DFT results

* monoclinic vanadium(IV) telluride, +5.4% [100]/[010] shear strain: DFT-LDA density of states within about 0.2 eV of the Fermi level 0.603 states/eV per atom
* C5H5Br5 (space group P21/c): r2SCAN+D3(BJ) shortest distance from C to its first shell of neighbours 1.084 Å, longest distance from C to its first shell of neighbours 1.091 Å
* YLiCs2I6 (space group Fm-3m), -1% [110] uniaxial strain: DFT (PBEsol) volume 40.8 Å³/atom
* CsInMo2O8 (space group P-3m1): DFT (PBEsol) computed smallest direct gap 4.195 eV
* ZnPt4Co (space group P4/mmm): DFT (PBEsol) longitudinal speed of sound in a polycrystal 4.561 km/s, transverse speed of sound in a polycrystal 2.291 km/s, elastic Debye temperature 317.6 K
* Ir2Sc4Cd (space group R-3m): DFT (PBEsol) lowest optical phonon at the zone centre (negative if imaginary) 79.13 cm⁻¹
* Pb3MgS3Se (space group R3m), (0001)-plane biaxial strain: +3%: DFT (PBEsol) volume 25.0 Å³/atom
* TaAs (space group Fm-3m): HSE06 hybrid DFT bulk modulus 174 GPa
* HgPbSe2 (space group Amm2), P = 4 GPa: rev-vdW-DF2 volume 24.4 Å³/atom
* CaZrO3 (space group Amm2): HSE06+BSE median energy of the optical transitions 7.659 eV
* TaNb6Co6 (space group R-3m), +0.75% biaxial strain in the (10-10) plane: DFT (PBEsol) density of states within about 0.4 eV of the Fermi level 1.085 states/eV per atom, energy relative to the unstrained cell 1.952 meV/atom, mean in-plane stress, positive in tension 3.239 GPa
* triplatinum tetroxide (space group Pm-3n), -1% [001] uniaxial strain: SG4 volume 12.3 Å³/atom
* TaCo (space group P4/nmm): BLYP (remark: doubtful) volume 14.9 Å³/atom
* Ni2Pt5Co2Pd (space group P2/m), -1% [100] uniaxial strain: vdW-DF2 density of states within about 0.2 eV of the Fermi level 1.212 states/eV per atom, spin polarisation near the Fermi level -43.16 %, largest spin moment on one atom 1.806 μB
* PtCoLaSi2 (space group P4/nmm): vdW-DF2 magnetic moment 0.10 μB/atom
* In2Ta5C3 (space group R-3m): PET-OMAD-S (machine-learned potential) formation energy -0.51 eV/atom
* C8H7NO2 (space group P21): rVV10 volume 9.5 Å³/atom [observed: volume = 9.86 Å³/atom (110 K, diffraction)]
* V2S5 (space group Pmmn): rVV10 electron effective mass 1.17 m_e
* MoTi7 (space group P4/mmm): HSE06 hybrid DFT formation energy 0.11 eV/atom
* Ga2Hf5C3 (space group R-3m): r2SCAN meta-GGA lattice constant a 3.282 Å, lattice constant c 49.63 Å, density 11.49 g/cm³, mean distance to the nearest neighbour 2.390 Å
* CSe2 (space group Pa-3), at 2 GPa: DFT-LDA electron effective mass 1.18 m_e
* ZnPd6Ta (space group P4/mmm): HSE06 hybrid DFT density of states within about 0.2 eV of the Fermi level 0.205 states/eV per atom, shear modulus (Hill average) 84.19 GPa, Young's modulus (Hill average) 218.8 GPa, elastic constant C11 269.6 GPa, elastic constant C12 146.6 GPa, elastic constant C13 140.2 GPa
* Nb2WS4Se2 (space group P3m1), (0001) in-plane biaxial strain of +4.5%, no out-of-plane cell relaxation: mBEEF density of states within about 0.2 eV of the Fermi level 0.731 states/eV per atom
* BiInSe2 (space group R3m), +1.5% [1-100] uniaxial strain, lateral dimensions fixed: TASK hole mass (harmonic mean over directions) 0.253 m_e